Simulation summary

At the DFT (r2SCAN) level, MoN (P6_3/mmc) (at 4.5 GPa) shows a resistivity ρ at 300 K of 17 μΩ-cm. At the DFT-PBEsol level, ordered In0.5Ga0.5P0.5As0.5 (P3m1) shows a ΔEf of -0.3 eV per atom. At the PET-OMAD-S (machine-learned potential) level, BaSr3Pd (Pm-3m) shows an average volume per atom of 44 Å³ per atom. At the DFT-PBEsol level, AgAuSn8 (C222) (+2% (100) biaxial strain) shows an average volume per atom of 25 Å³ per atom. At the vdW-DF3-opt2 level, TiZrSnSe6 (R3) shows a ΔEf of -0.9 eV per atom. At the DFT-PBEsol level, ordered K0.5Na0.5PbBr3 (R3) shows an average volume per atom of 35 Å³ per atom. At the DFT (r2SCAN) level, KTlCl4 (I41/a) shows an average volume per atom of 31 Å³ per atom. When it is measured, the volume is 30.33 Å³/atom (diffraction). At the DFT (r2SCAN) level, BaSrHf3Se8 (Cm) shows a lowest q = 0 optical phonon frequency ν_opt (minus sign if imaginary) of 50.09 1/cm.